Calculated properties

Na3NbSe4 in I-43m
functional: r2SCAN-L
volume: 25 Å3/atom

chalcopyrite CuBS2, +2.25% biaxial strain in the (100) plane, other dimensions held
functional: HISS
theoretical lowest direct band-gap energy E_dir: 3.394 eV
experiment: unstrained CuBS2 (I-42d): band gap = 3.61 eV (powder, UV-Vis diffuse reflectance)

rhombohedral GePTe3 in R-3
functional: HSE06+D3(BJ)
formation energy: 0.1 eV atom⁻¹

monoclinic La5Nb2O12 in C2/m
functional: PBEsol
remark: without LO-TO splitting
ω_max(Γ): 699 1/cm

Ni3PdIn8 in Pm-3m
functional: HSE06
volume: 20 Å3/atom

trigonal Ti6O in P-31m, +1% biaxial strain in the (11-20) plane
functional: PBEsol
volume: 15 Å3/atom
experiment: unstrained Ti6O (P-31m): volume = 15.43 Å³/atom (diffraction)

orthorhombic Al6As5Sb in C222, at 3 GPa
functional: B3LYP
theoretical lowest direct band-gap energy E_dir: 2.377 eV

rhombohedral YAgOS in R-3m
functional: GAM
volume: 18 Å3/atom

orthorhombic InGa5NPBi4 in Pmm2, on the lattice of InGa5NPSb4
functional: LDA
density of states N(E) averaged over approximately E_F ± 0.4 eV: 0.112 states/eV per atom

monoclinic TiW2O8 in C2/m, on the lattice of ZrW2O8
functional: HSE06
theoretical E_g: 3.6 eV

tetragonal AgPdCuSn in I-4m2
functional: HSE06
volume: 16 Å3/atom

CrTiSi3C5 in P3m1, -1% biaxial strain in the (0001) plane
functional: PBEsol
theoretical E_g: 0.0 eV

trigonal La2Ag2SiSn in P3m1
functional: r²SCAN
theoretical E_g: 0.0 eV

LiMgPtSb in F-43m
functional: N12-SX
density of states N(E) averaged over approximately E_F ± 0.2 eV: 0.092 states/eV per atom

orthorhombic SnSi5 in Imm2
functional: r²SCAN
remark: without LO-TO splitting
ω_max(Γ): 503 1/cm

rhombohedral Na2BaSnCl6 in R3
functional: HSE06
formation energy: -1.9 eV atom⁻¹